Calculated properties

When BaCaMgTeO₆ (space group F-43m) is calculated with PBE+D3(BJ), the volume is 13.1 Å³ per atom.

We ran DFT (LDA) on rock-salt NaCl and found that its volume is 20.7 Å³ per atom. In the lab, it shows a volume of 22.43 Å³/atom (298 K, diffraction).

When YScAlN₃ (space group I4mm) (at 9 GPa) is calculated with DFT-PBE, the volume is 11.4 Å³ per atom.

When Zn4Te2SSe (space group C2) (C2 order) is calculated with PET-OMat-S (machine-learned potential), the volume is 25.6 Å³ per atom.

We ran PET-OMAD-S+D3(BJ) (machine-learned potential) on Li₂NbBiO₆ (space group R-3) (-0.75% uniaxial strain parallel to [0001]) and found that its volume is 10.9 Å³ per atom.

When Al₂CuSn (space group C2/m) (at 0.5 GPa) is calculated with TPSS, the volume is 17.8 Å³ per atom.

When HfZr₂TiO₈ (space group P-42m) (-1.5% isotropic strain within the (001) plane) is calculated with PET-OMat-S+D3(BJ) (machine-learned potential), the volume is 10.7 Å³ per atom.

We ran DFT-PBEsol on ordered Hf₀.₅Ti₀.₅N (space group P-6m2) and found that its volume is 10.4 Å³ per atom.

When Hf₂CSi (space group R-3m) is calculated with PET-OMAD-S (machine-learned potential), the volume is 15.3 Å³ per atom.

When Mn₂Fe₃CoNi₄ (space group P4mm) is calculated with DFT-PBE, the volume is 11.1 Å³ per atom.

We ran PET-OMat-S (machine-learned potential) on L12 FePt₃ (space group Pm-3m) (remark: not the ground state) and found that its volume is 14.9 Å³ per atom. When it is measured, the volume is 14.42 Å³/atom (diffraction).

When h-BN (-1.6% uniaxial strain parallel to [11-20]) is calculated with DFT (LDA), the volume is 8.6 Å³ per atom. When unstrained BN (P63/mmc) is measured, the volume is 9.04 Å³/atom (diffraction).

We ran DFT-PBE on Nb6As5P (space group C2) (+3% biaxial strain in the (001) plane) and found that its volume is 18.2 Å³ per atom.

We ran GFN1-xTB (tight binding) on GeSi3C3Sn (space group Pmm2) (+1.5% uniaxial strain along [100]) and found that its volume is 13.8 Å³ per atom.

When defect chalcopyrite HgAl₂Te₄ is calculated with DFT-PBE, the volume is 33.8 Å³ per atom.

When CoNi₂Sn₆ (space group I4/mmm) (-0.8% isotropic strain within the (001) plane) is calculated with CHGNet 0.3.0 (machine-learned potential), the volume is 20.1 Å³ per atom.

We ran DFT (LDA) on Na₂TaNbO₆ (space group R3) and found that its volume is 11.5 Å³ per atom.

When TaInS₂ (space group P-6m2) (+1.5% uniaxial strain parallel to [1-100]) is calculated with DFT-PBEsol, the volume is 20.4 Å³ per atom.

We ran DFT (LDA) on rutile (TiO₂) and found that its volume is 10.1 Å³ per atom. In the lab, it shows a volume of 10.41 Å³/atom (diffraction).

We ran PBE+D3(BJ) on β-Si3N4 (space group P63/m) (started as P63) and found that its volume is 10.4 Å³ per atom. In experiments on Si3N4 (P63/m), the volume is 10.39 Å³/atom (150 K, diffraction).

When Li4HgGeO4 (space group C2/m) (at 12 GPa) is calculated with SevenNet-0 (machine-learned potential), the volume is 10.0 Å³ per atom.

When Al₃P₂As (space group Imm2) is calculated with r2SCAN+D3(BJ)-ATM, the volume is 21.1 Å³ per atom.

We ran MACE-MPA-0 (machine-learned potential) on Ba2LuSbO6 (space group Fm-3m) and found that its volume is 14.9 Å³ per atom.

We ran DFT-r2SCAN on LiInOTe (space group Pmm2) (-0.75% biaxial strain in the (001) plane) (remark: doubtful: it relaxed to a cell whose proportions differ from the given one's by over 8%) and found that its volume is 21.1 Å³ per atom.